| compound | space group | case | theory | result | lab value |
|---|---|---|---|---|---|
| RhCo₃Pt | #160 | - | LDA (VWN) | density of electronic states g(E) within roughly 0.2 eV on either side of the Fermi level 1.332 states/eV per atom; electron spin polarization in an energy window around EF -27.55 %; maximum local spin moment 1.744 Bohr magnetons | - |
| MoReSe4 | P-6m2 | - | optB88-vdW | density of electronic states g(E) within roughly 0.2 eV on either side of the Fermi level 0.589 states/eV per atom | - |
| MoAs | #109 | - | LAK | density of electronic states g(E) within roughly 0.2 eV on either side of the Fermi level 0.595 states/eV per atom; average Fermi velocity 3.967 10⁵ m/s | - |
| CrPCl | #187 | P = 6 GPa | DFT-LDA | density of electronic states g(E) within roughly 0.2 eV on either side of the Fermi level 0.891 states/eV per atom; electron spin polarization in an energy window around EF 48.45 %; maximum local spin moment 3.349 Bohr magnetons | - |
| body-centered cubic Co | - | - | r²SCAN | density of electronic states g(E) within roughly 0.2 eV on either side of the Fermi level 0.900 states/eV per atom; average Fermi velocity 5.102 10⁵ m/s; electron spin polarization in an energy window around EF -72.51 %; maximum local spin moment 1.967 Bohr magnetons | Co (Im-3m): ordered moment = 1.7 μB (film, for Co) |
| Fe₃NiO₄ | #47 | - | DFT-LDA | density of electronic states g(E) within roughly 0.2 eV on either side of the Fermi level 0.847 states/eV per atom; electron spin polarization in an energy window around EF -60.38 %; maximum local spin moment 3.642 Bohr magnetons | - |
| NiMo₂ | #225 | - | PBE+SOC | density of electronic states g(E) within roughly 0.2 eV on either side of the Fermi level 1.271 states/eV per atom; average Fermi velocity 3.587 10⁵ m/s | - |
| Ag3Cu3Sn2 | Pmm2 | - | revTPSS | density of electronic states g(E) within roughly 0.2 eV on either side of the Fermi level 0.258 states/eV per atom | - |
| SnBi | #119 | - | r²SCAN | density of electronic states g(E) within roughly 0.2 eV on either side of the Fermi level 0.503 states/eV per atom; average Fermi velocity 11.24 10⁵ m/s; relative energy E_rel (reference: Cmce structure) -31.79 meV per atom | - |
| HfNbCN | R3m | +3% uniaxial strain along [1-100] | GGA-PBE | density of electronic states g(E) within roughly 0.2 eV on either side of the Fermi level 0.346 states/eV per atom; average Fermi velocity 6.421 10⁵ m/s; energy difference ΔE with respect to the unstrained lattice 13.36 meV per atom; σ (uniaxial, tension positive) 12.05 GPa | - |
| Ge₂SiC | #25 | - | GGA-PBE | density of electronic states g(E) within roughly 0.2 eV on either side of the Fermi level 0.230 states/eV per atom; average Fermi velocity 9.095 10⁵ m/s | - |
| Co₃Cu₂ | #12 | -0.8% isotropic strain within the (100) plane | GGA-PBEsol | density of electronic states g(E) within roughly 0.2 eV on either side of the Fermi level 1.034 states/eV per atom; electron spin polarization in an energy window around EF -68.09 %; maximum local spin moment 1.611 Bohr magnetons; energy difference ΔE with respect to the unstrained lattice 1.307 meV per atom; direction-averaged in-plane stress σip (positive for tension) -1.985 GPa | - |
| TiWSi₄ | #22 | - | GGA-PBE | density of electronic states g(E) within roughly 0.2 eV on either side of the Fermi level 0.332 states/eV per atom | - |
| NbTaTi₂Si₄ | #25 | - | WC | density of electronic states g(E) within roughly 0.2 eV on either side of the Fermi level 0.554 states/eV per atom | - |
| KSrFe₄As₄ | #12 | - | GGA-PBEsol | density of electronic states g(E) within roughly 0.2 eV on either side of the Fermi level 0.807 states/eV per atom | - |
| Ti2TaVSi4 | Pmmm | - | GGA-PBEsol | density of electronic states g(E) within roughly 0.2 eV on either side of the Fermi level 0.540 states/eV per atom | - |